Calculated properties

| Crystal | Symmetry | System | Functional | Remark | Result | observed |
|---|---|---|---|---|---|---|
| orthorhombic PdGeS | Pca2<sub>1</sub> | - | PBEsol | doubtful | ε(0) 32.1 | - |
| Th3P4-type Hf<sub>3</sub>N<sub>4</sub> | - | +3% isotropic strain within the (110) plane | HSE06 | - | V/N 11.2 Å^3/atom | unstrained Hf3N4 (I-43d): volume 10.75 Å³/atom (diffraction) |
| orthorhombic TiTaPt<sub>2</sub>AlCu<sub>3</sub> | Pmm2 | - | MACE-MPA-0 (machine-learned potential) | - | V/N 14.5 Å^3/atom | - |
| kyanite (Al<sub>2</sub>SiO<sub>5</sub>) | - | [100] axis strained uniaxially by -1.6% | PBE0@PBE | - | theoretical E<sub>g</sub> 8.58 eV | unstrained Al2SiO5 (kyanite, P-1): band gap 9.4 eV (300 K, normal-incidence specular reflectance) |
| tetragonal Hf<sub>8</sub>Ru<sub>3</sub>Ni | P4/mmm | - | PBEsol | - | lowest q = 0 optical phonon frequency ν<sub>opt</sub> (minus sign if imaginary) 32.84 cm^-1 | - |
| monoclinic CrTa<sub>4</sub>NbB<sub>6</sub> | P2/m | - | PET-OMat-S (machine-learned potential) | - | bulk elastic modulus 246 GPa | - |
| hexagonal LaLuNi<sub>4</sub>Ga<sub>2</sub> | P-6m2 | - | HSE12s | - | DOS near E<sub>F</sub> (about ±0.2 eV) 0.441 states/eV per atom; G<sub>VRH</sub> 36.39 GPa; Young's modulus E in the Hill approximation 97.01 GPa; elastic stiffness coefficient c<sub>11</sub> 181.3 GPa; elastic stiffness coefficient c<sub>12</sub> 92.60 GPa; elastic stiffness coefficient c<sub>13</sub> 56.00 GPa | - |
| orthorhombic Cu<sub>2</sub>HgSiO<sub>4</sub> | Pmn2<sub>1</sub> | [010] axis strained uniaxially by -0.75% | MACE-MPA-0 (machine-learned potential) | - | V/N 12.6 Å^3/atom | - |
| triclinic ordered NiBr<sub>0.5</sub>Cl<sub>1.5</sub> | P1 | P1 chemical order, 36% hetero-pairs | r2SCAN | doubtful: it includes the strain energy of another functional's geometry | E<sub>rel</sub> (reference: P1 ordering, 50% unlike pairs) -0.429 meV/atom | - |
| monoclinic VAu<sub>4</sub> | C2/m | +1.2% shear deformation between [010] and [100] | HSE06 | - | magnetization M 0.00 μB per atom | unstrained VAu4 (I4/m): saturation moment per atom 0.2 μB (0 K, approximate value, ordered alloy) |
| hexagonal Zr<sub>3</sub>Ir<sub>2</sub>RhAl<sub>3</sub> | P-62m | - | r2SCAN+SOC | - | ΔH<sub>f</sub> -0.99 eV/atom | - |
| tetragonal BeCu<sub>2</sub>GeS<sub>4</sub> | I-4 | -1.5% isotropic strain within the (001) plane | rev-vdW-DF2 | - | V/N 17.1 Å^3/atom | - |